crystal; symmetry; lab value; functional; volume [Å3/atom]
monoclinic WTeO₅; Cc; -; r²SCAN+rVV10; 13.7
tetragonal SrAg₂O₂; I4₁/amd; -; r2SCAN; 16.7
Li3Ga4; P-4m2; -; r2SCAN; 15.9
orthorhombic barium cerate; Pnma; volume = 17.01 Å³/atom (diffraction); r2SCAN; 17.1
K4BeAs2; R-3m; volume = 34.33 Å³/atom (diffraction); r²SCAN+rVV10; 33.7
monoclinic LiNbOF₄; C2; -; r2SCAN; 13.4
cubic Ac₃Cu₃Sb₄; I4̄3d; -; r2SCAN; 26.2
monoclinic lithium tungstate; P2/c; Li2WO4 (C2/c): volume = 10.36 Å³/atom (diffraction); r2SCAN; 10.5